According to DFT (r2SCAN), Hf4In3N3 (R-3m) has a volume per atom of 16 Å³ per atom.

At the hybrid DFT (HSE06) level, ClSc3Te4 (C2/m) shows a theoretical Eg (direct) of 0.82 eV.

At the r²SCAN+rVV10 level, a (011)-oriented BaI4Li2 surface (Cccm) shows a surface energy of 0.2 J/m^2.

According to DFT (r2SCAN), GaO6ScTe (P312) has a theoretical band gap Eg of 3.9 eV.

At the DFT (r2SCAN) level, CaPtZn (Pnma) shows a ρ of 8.47 g/cm³, an energy relative to competing phases of -31 meV per atom, an E_coh of 3.94 eV per atom and a DOS(EF) of 0.33 per eV per atom.

At the DFT (PBE) level, pyrite-type NiS2 shows a volume per atom of 15 Å³ per atom. Experiment gives it a volume of 15.32 Å³/atom (295 K, diffraction).

According to r²SCAN+rVV10, a (001)-oriented Co2CsSb2 surface (I4/mmm) (without spin polarization) has an electron work function of 1.6 eV.

At the DFT (r2SCAN) level, AgCuO2 (P63/mmc) shows a volume per atom of 12 Å³ per atom. In experiments on AgCuO2 (R-3m), the volume is 12.39 Å³/atom (diffraction).

According to r²SCAN+rVV10, Ag2ZrCl6 (P-31m) has a ρ of 4.02 g/cm³ and an E_coh of 3.75 eV per atom.

At the DFT (PBEsol) level, a wurtzite (2H) Al3GaN4 layer 20 µm thick with a dopant density of 4 × 10^15 cm^-3 shows an energy above the parent binary compounds of 4.5 meV per atom.

According to r²SCAN+D4, GeS (Cmc21) has a heat of formation of -0.3 eV per atom. In the lab, GeS (Pnma) shows a formation enthalpy of -69 kJ/mol, or -0.358 eV/atom (298 K).

According to DFT (r2SCAN), Sr2IrTaO6 (C2/m) has a volume per atom of 13 Å³ per atom.

According to DFT (r2SCAN), B4Co3Ni (Pm) has a volume per atom of 8 Å³ per atom.

According to DFT (r2SCAN), Ir2OsRh2 (I4/mmm) has a ρ of 18.54 g/cm³, an energy relative to competing phases of 13 meV per atom, an E_coh of 6.66 eV per atom and a DOS(EF) of 1.00 per eV per atom.

At the r²SCAN+rVV10 level, MoNaO6V (P21/m) shows a volume per atom of 13 Å³ per atom.

At the LDA (charged gate) level, H|Si2|H with 16.3×10¹² electrons per cm² shows a Stark shift of Eg of -5 meV, a voltage on the gate of 2.03 V and a CET of 1.64 nm.

According to r²SCAN+rVV10, Te4Tl2Zn3 (C222) has a theoretical band gap Eg of 0.6 eV.

At the DFT (PBE) level, a (111)-oriented Be2NiPt surface (Fm-3m) (without spin polarization) shows an electron work function of 4.7 eV.

At the DFT (r2SCAN) level, Ge2LaPt3 (P6/mmm) shows a heat of formation of -0.8 eV per atom.

According to DFT (PBE), RhZnGa (Fdd2) has a volume per atom of 14 Å³ per atom.

At the r²SCAN+rVV10 level, O3SbTl3 (P213) shows a magnetic moment per atom of 0.0 μ_B/atom.

At the the study of doping limits (r²SCAN+rVV10, against HSE06's band edges) level, cubic perovskite Cl3CsSn shows an n-type Fermi-level pinning position below the conduction band edge of 1.54 eV.

At the DFT (r2SCAN) level, Mg3Ni3Tb2 (Cm) shows a heat of formation of -0.2 eV per atom.

According to DFT (r2SCAN), CaCN2 (Pnma) has a volume per atom of 14 Å³ per atom. Measurements on CaCN2 (R-3m) find a volume of 14.54 Å³/atom (diffraction).